Simulation summary

Within DFT-r2SCAN, the (11-20) surface of AuCuSn2 [R-3] (3.7 Å film) is found to have a mean NN distance of 2.612 angstrom, a slab thickness between the outermost nuclei of 2.360 angstrom and a minimum interatomic distance of 2.563 angstrom.

NbIr₂Rh [P4/mmm, No. 123] was studied in DFT-r2SCAN, where its density of electronic states g(E) within roughly 0.4 eV on either side of the Fermi level equals 0.430 states/eV per atom.

SrRhGa₃(100) surface [I4mm, No. 107] (t_film = 10.8 Å) was studied in r2SCAN+SOC, where its density of electronic states g(E) within roughly 0.2 eV on either side of the Fermi level equals 0.496 states/eV per atom.

Within DFT-r2SCAN, TiMn₄Ga [F4̄3m, No. 216] is found to have an a of 6.613 angstrom, a mass per unit volume of 7.747 g/cm³, a mean NN distance of 2.465 angstrom and a mean interatomic distance between gallium and its 16 nearest neighbouring atoms of 2.771 angstrom.

SrMgAlSi₃ [P3m1, No. 156] was studied in DFT-PBEsol, where its volume equals 19.6 Å3/atom.

Within MACE-MPA-0+D3(BJ) (machine-learned potential), MgCdTe₂ [Cm, No. 8] is found to have a B_0 of 39 GPa.

Within MACE-MPA-0 (machine-learned potential), NaAgGa₂Se₄ [I4̄, No. 82] is found to have a VRH shear modulus G of 11.20 GPa, a VRH Young's modulus of 30.57 GPa, a maximum zone-centre vibrational frequency of the computational cell of 226.4 1/cm, a ν (Hill average) of 0.364, a longitudinal sound velocity v_l (polycrystalline) of 3.393 km s⁻¹ and an aggregate shear-wave velocity V_S of 1.567 km s⁻¹.

In the lab, undoped Cu2ZnGeS4 (I-4) shows a band gap of 2.07 eV (300 K, optical transmission). Within DFT-HSE06, Pd replacing Cu (site 1 of 2) in kesterite Cu₂ZnGeS₄ (1 out of 8) (remark: doubtful) is found to have a computed largest energy gap near the Fermi level of 1.048 eV, a total spin moment m_s of the cell of 1 Bohr magnetons and a largest atomic spin magnetic moment of 0.483 Bohr magnetons.

Within TM, a neutral O interstitial defect in HfRhSn [P6̄2c, No. 190] (36-site supercell) is found to have a density of electronic states g(E) within roughly 0.4 eV on either side of the Fermi level of 0.340 states/eV per atom.

Cu₈In [I4/mmm, No. 139] was studied in HISS, where its volume equals 13.0 Å3/atom.

Within DFT-r2SCAN, Sn₄Ge₁₁Si [P3m1, No. 156] is found to have a density of electronic states g(E) within roughly 0.4 eV on either side of the Fermi level of 0.129 states/eV per atom.

Na replacing Zr in ZrS [P4/nmm, No. 129] (1 out of 16) was studied in DFT-PBEsol, where its density of electronic states g(E) within roughly 0.4 eV on either side of the Fermi level equals 0.550 states/eV per atom.